Simulation summary

InBi (indium monobismuthide) in P-6m2, hexagonal was studied in optPBE-vdW (remark: doubtful: it includes the strain energy of another functional's geometry), where its heat of formation equals 0.1 eV/atom.
Within LDA, Pd$_{2}$Pt$_{2}$SiGe in Imma, orthorhombic (remark: doubtful: it includes the strain energy of another functional's geometry) is found to have a heat of formation of -0.6 eV/atom.
SnGe$_{4}$Si in Cm, monoclinic was studied in PBEsol, where its heat of formation equals 0.0 eV/atom.
TaCoGe in P-43m, cubic was studied in optPBE-vdW (remark: doubtful: it includes the strain energy of another functional's geometry), where its heat of formation equals -0.1 eV/atom.
Y$_{2}$PbTe$_{4}$ in C2/m, monoclinic was studied in LDA (remark: doubtful: it includes the strain energy of another functional's geometry), where its heat of formation equals -1.1 eV/atom.
Within r2SCAN, Fe$_{4}$Si$_{3}$Ge$_{5}$ in C2, monoclinic is found to have a heat of formation of 0.1 eV/atom.
La$_{3}$Al$_{2}$Sn$_{2}$ in Immm, orthorhombic was studied in HSE06 (remark: doubtful: it includes the strain energy of another functional's geometry), where its heat of formation equals -0.8 eV/atom.
Within r2SCAN, ZrIrP in P-62m is found to have a heat of formation of -1.2 eV/atom.
Within r2SCAN+D3(BJ), BaAl$_{2}$S$_{2}$Se$_{2}$ in Cccm, orthorhombic (remark: doubtful: it includes the strain energy of another functional's geometry) is found to have a heat of formation of -1.7 eV/atom.
Hf3C2Si in P63/mmc was studied in HSE06, where its heat of formation equals -1.0 eV/atom.
ZnAlGaSiAs$_{4}$ in I-4, tetragonal was studied in rVV10, where its heat of formation equals -0.3 eV/atom.
PtCu in I4$_{1}$/amd, tetragonal was studied in WC (remark: doubtful: it includes the strain energy of another functional's geometry), where its heat of formation equals -0.1 eV/atom.
Nb$_{2}$MnSi$_{2}$ in P4/mbm, tetragonal was studied in BEEF-vdW (remark: not the ground state; doubtful: it includes the strain energy of another functional's geometry), where its heat of formation equals -0.6 eV/atom.
Ni$_{2}$Cu$_{7}$ in P-62m, hexagonal was studied in r2SCAN+rVV10 (remark: doubtful: it includes the strain energy of another functional's geometry), where its heat of formation equals 0.1 eV/atom.
Within LDA, Rb$_{2}$LiCdF$_{6}$ in Fm-3m, cubic is found to have a heat of formation of -2.6 eV/atom.
AuAg$_{3}$In in R3m, rhombohedral was studied in SevenNet-l3i5 (machine-learned potential), where its heat of formation equals 0.0 eV/atom.
InAl$_{3}$P$_{2}$Sb$_{2}$ in R3m, rhombohedral was studied in r2SCAN, where its heat of formation equals -0.4 eV/atom.
Within r2SCAN, PtNi$_{2}$ in Cmcm, orthorhombic is found to have a heat of formation of -0.1 eV/atom.
Hg$_{4}$Ag$_{2}$Pd$_{3}$ in Fmm2, orthorhombic was studied in MACE-MPA-0 (machine-learned potential), where its heat of formation equals -0.1 eV/atom.
MgLa$_{4}$Ru in F-43m, cubic was studied in HSE06 (remark: doubtful: it includes the strain energy of another functional's geometry), where its heat of formation equals -0.3 eV/atom.
Within PBEsol, Hf$_{7}$Ti$_{5}$N$_{16}$ in Pm, monoclinic is found to have a heat of formation of -1.6 eV/atom.
Within rMS-RPBEl, ZrV2SnSe8 in C2 (remark: doubtful: it includes the strain energy of another functional's geometry) is found to have a heat of formation of -0.6 eV/atom.
Within MACE-MPA-0 (machine-learned potential), ScRu2Ga2 in P4/mbm is found to have a heat of formation of -0.5 eV/atom.
C54 titanium disilicide in Fddd, orthorhombic was studied in rMS-RPBEl (remark: doubtful: it includes the strain energy of another functional's geometry), where its heat of formation equals -0.5 eV/atom. In experiments on TiSi2 (Fddd), the formation enthalpy is -170.9 kJ/mol (powder, high-temperature calorimetry).